Computed values

According to rVV10, palladium diselenide (PdSe₂) [No. 205] (+3% biaxial strain parallel to (001)) has a DOS within ~0.4 eV of E_F of 0.564 states/eV per atom, an E_strain of 7.796 meV/atom and an average of the two in-plane principal stresses (tension taken as positive) of 2.258 GPa.

At the DFT (PBEsol) level, RuHfBa₂O₆ [No. 123] (+1.6% equibiaxial strain in (001), other strain components zero) (remark: not the ground state; doubtful) shows an E_strain of 8.598 meV/atom and an average of the two in-plane principal stresses (tension taken as positive) of 5.931 GPa.

According to PET-OMat-S (machine-learned potential), GeSn3O8 [C2/m] has a volume per atom of 12 Å³ per atom.

According to PET-OMat-S (machine-learned potential), Co₂Pd₄Si₃ [No. 38] has a K_0 of 178 GPa.

At the DFT (PBEsol) level, MnZnS2 [Cm] (-1% biaxial strain in the (010) plane) shows a longest center-to-vertex distance in the Zn coordination polyhedron of 2.321 angstrom and an out-of-plane strain normal to (010) of 0.958 %.

At the r2SCAN+rVV10 level, ferrous iodide (FeI₂) [No. 164] (+2% strain along [112̄0], no Poisson relaxation) shows a magnetization M of 0.0 Bohr magnetons per atom.

According to DFT-LDA, SnWSe₄ [No. 187] (+1.2% biaxial strain parallel to (0001)) has a volume per atom of 22 Å³ per atom.

At the rVV10 level, Cr₂Ti₃N₅ [No. 12] shows a DOS within ~0.2 eV of E_F of 0.390 states/eV per atom, a spin polarization P close to the Fermi level of -17.49 % and a largest local spin magnetic moment μ_spin of 2.114 Bohr magnetons.

According to DFT (PBEsol), GeSi₂N₄ [No. 6] (+1.6% uniaxial strain parallel to [001]) has a hole conductivity effective mass (directional harmonic mean) of 1.201 mₑ, an E_strain of 2.292 meV/atom and a uniaxial stress (+ tensile, − compressive) of 4.300 GPa.

At the rigid-ion Morse (force field) level, Zn2SnGeO6 [R3] (at 12 GPa) shows a volume per atom of 10 Å³ per atom.

At the DFT (PBE) level, SnSi4 [Cm] (remark: doubtful: the gap is so narrow that the bands may be inverted) shows a CBM effective mass of 0.25 mₑ.

According to DFT (PBEsol), zinc telluride (ZnTe) (+1% biaxial strain parallel to (001)) has a volume per atom of 28 Å³ per atom. Measurements on unstrained ZnTe (F-43m) find a volume of 28.22 Å³/atom (diffraction).

According to PBE+rVV10L, RuAl [No. 166] has a volume per atom of 14 Å³ per atom. Experiment gives RuAl (Pm-3m) a volume of 13.39 Å³/atom (diffraction).

At the MACE-MPA-0 (machine-learned potential) level, Ru₅GeSi₂ [No. 10] (-1% biaxial strain parallel to (100)) shows a volume per atom of 13 Å³ per atom.

At the PBE+D3(BJ) level, SnCuO₂ [No. 99] (remark: doubtful) shows a volume per atom of 15 Å³ per atom.

According to DFT (PBE), Ge₂BiSbTe₅ [No. 8] (remark: doubtful: the gap is so narrow that the bands may be crossed or inverted) has a calculated smallest direct gap of 0.258 eV.

At the SevenNet-l3i5 (machine-learned potential) level, RuNiSi2 [P21] shows a volume per atom of 12 Å³ per atom.

At the DFT (PBE) level, Al5PAs2Sb2 [Imm2] shows a density of 3.653 g/cm^3, a mean distance to the closest neighbouring atom of 2.488 angstrom, an a-axis length of 4.161 angstrom, a cell parameter along the b axis of 20.89 angstrom, a cell length c of 5.848 angstrom and an average Al-site bond length (4 nearest neighbors) of 2.551 angstrom.

According to DFT-LDA, SnSi₃C₄ [No. 215] (-2.4% uniaxial strain parallel to [111]) has an ε_s of 11.

According to PBE0@PBE, Al₂GaInP₄ [No. 6] has a calculated smallest direct gap of 2.769 eV.

According to revPBE, Ti₂SnPb₃O₉ [No. 65] (remark: doubtful) has a CBM effective mass of 1.25 mₑ.

According to PBE+D3(BJ), NbWS3Se [C2/m] has a volume per atom of 19 Å³ per atom.

At the DFT (PBEsol) level, Ba3SnTi2O9 [P4/mmm] (remark: doubtful) shows a hole conductivity effective mass (directional harmonic mean) of 1.136 mₑ.

According to GFN1-xTB (tight binding), Ge3Sn [P21/m] (-0.8% biaxial strain in the (001) plane) has an E_strain of 1.089 meV/atom and an average of the two in-plane principal stresses (tension taken as positive) of -0.785 GPa.

According to SevenNet-l3i5 (machine-learned potential), ReTaS₂Se₂ [No. 156] (remark: doubtful: it includes the strain energy of another functional's geometry) has a formation enthalpy of -0.5 eV per atom.

At the r2SCAN+rVV10 level, SnCdGe₂O₇ [No. 5] shows a formation enthalpy of -1.8 eV per atom.

At the DFT (PBEsol) level, AgHf₃ [No. 221] shows a min. optical phonon freq. at Γ (imag. as negative) of 86.40 cm^-1.

At the PBEsol0 level, chalcostibite-type copper antimony diselenide (-1.2% biaxial strain parallel to (010)) shows a calculated band gap E_g of 1.9 eV. When CuSbSe2 (Pnma) is measured, the optical gap is 1.04 eV (taken as an indirect gap, at an unstated temperature, by diffuse reflectance, on a powder).

At the PET-OMat-S (machine-learned potential) level, TaNb5N6 [R32] (at 9 GPa) shows a volume per atom of 11 Å³ per atom.

According to r2SCAN meta-GGA, tetrataenite (FeNi) (under an applied pressure of 15 GPa) has a density of states at the Fermi level of 0.520 states/eV per atom, an average band velocity magnitude at E_F of 5.693 10⁵ m/s, a spin polarization P close to the Fermi level of -53.39 % and a largest local spin magnetic moment μ_spin of 2.855 Bohr magnetons. As measured, Fe0.5Ni0.5 (alloy, Fm-3m) at ambient pressure has an ordered moment of 2.6 μB (for Fe, neutron diffraction and magnetometry).

According to DFT (PBE), WO3 [P4/nmm] (+1% uniaxial strain along [110]) has an E_strain of 2.116 meV/atom and a uniaxial stress (+ tensile, − compressive) of 4.781 GPa.

According to PET-OMat-S (machine-learned potential), TaCo2Ag [P4/mmm] has a c44 of 122.4 GPa, a polycrystalline Poisson's ratio ν (Hill average) of 0.302, an aggregate compressional wave velocity V_P of 5.138 km s⁻¹, a transverse sound velocity v_t of the polycrystalline aggregate of 2.735 km s⁻¹ and a Debye temperature from elastic constants of 380.6 K.